Calculated properties

We ran PBE on Nb substituting for W (next to 6 Mo and 2 W) in W3Mo5 (Pmmm) (16.7% Nb) and found that its cell length a is 3.177 Å, its unit-cell edge length b is 4.484 Å, its lattice parameter c is 9.003 Å, its ⟨dNN⟩ (dopant site, 8-fold coordination) is 2.760 Å and its relative variation of the volume per atom is 0.496 %.
When Li2Pt (P6/mmm) is calculated with PBEsol, the cell length a is 4.138 Å, the lattice parameter c is 2.647 Å, the ρ is 8.842 g/cm^3, the ⟨dNN⟩ is 2.475 Å and the shortest interatomic contact is 2.389 Å. Measurements on Li2Pt (P6/mmm) find a = 4.189, c = 2.663 Å (powder X-ray diffraction).
We ran PBE on Al₃Sb₂P (I4̄m2) and found that its cell length a is 4.231 Å, its lattice parameter c is 17.96 Å, its ρ is 3.672 g/cm^3, its ⟨dNN⟩ is 2.563 Å and its mean nearest-neighbour (NN) distance of phosphorus for a coordination number of 4 is 2.468 Å.
When lanthanum substituting for magnesium (site 2 of 2) in ordered Mg₀.₅Zn₀.₅O (P3m1) (1 in 8) is calculated with PBEsol, the cell length a is 3.338 Å, the lattice parameter c is 10.36 Å, the ⟨dNN⟩ (dopant site, 4-fold coordination) is 2.233 Å and the relative variation of the volume per atom is 5.352 %.
When ordered In₀.₂₅Ga₀.₂₅Al₀.₅N (P4̄2m) is calculated with r2SCAN, the cell length a is 4.558 Å and the lattice parameter c is 4.556 Å.
We ran LDA on Fe₂Ni (I4/mmm) (under -0.5% of biaxial strain in the (001) plane) and found that its cell length a is 2.387 Å and its lattice parameter c is 10.88 Å.
We ran r2SCAN on ordered Ga₀.₅In₀.₅N (P3m1) and found that its cell length a is 3.359 Å, its lattice parameter c is 5.505 Å, its ρ is 6.561 g/cm^3, its ⟨dNN⟩ is 1.994 Å and its mean nearest-neighbour (NN) distance of indium for a coordination number of 4 is 2.123 Å.
We ran PBE on a sheet of SnSb2Se2Te2 and found that its cell length a is 4.220 Å, its ⟨dNN⟩ is 2.927 Å, its distance between the outermost atomic planes is 11.30 Å and its mean nearest-neighbour (NN) distance of tin for a coordination number of 3 is 2.802 Å.